DFT results

Q: What does HSE06 hybrid DFT give for WMo3N2 (space group Pmm2)?
A: The lowest zone-center optical phonon frequency (negative if imaginary) is 138.1 cm^-1.

Task: estimate the r2SCAN+rVV10 result for ScGaSeTe2 (space group R-3m).
Answer: formation energy per atom -0.9 eV/atom

Task: estimate the HSEsol+SOC result for A15 PtTi3 (+2% biaxial strain in the (111) plane).
Answer: volume 16 Å3/atom
Experiment gives unstrained PtTi3 (Pm-3n) a volume of 15.91 Å³/atom (diffraction).

Task: estimate the r2SCAN meta-GGA result for Au2ZnIn2Se4S (space group Cm) (remark: doubtful: this method may have relaxed the cell to another structure than the given one; without LO-TO splitting).
Answer: highest-frequency Γ mode without LO–TO splitting 314 cm^-1

Q: What does DFT (PBEsol) give for Zr2YN3 (space group I4/mmm)?
A: The volume is 13 Å3/atom.

Task: estimate the DFT-LDA result for ScTeH (space group P-6m2).
Answer: volume 15 Å3/atom

Q: What does revPBE0 give for Ca3Hf2O7 (space group I4/mmm)?
A: The calculated E_gap is 5.9 eV.

Q: What does DFT (PBEsol) give for TaNa7O6 (space group R3)?
A: The calculated E_gap is 2.7 eV.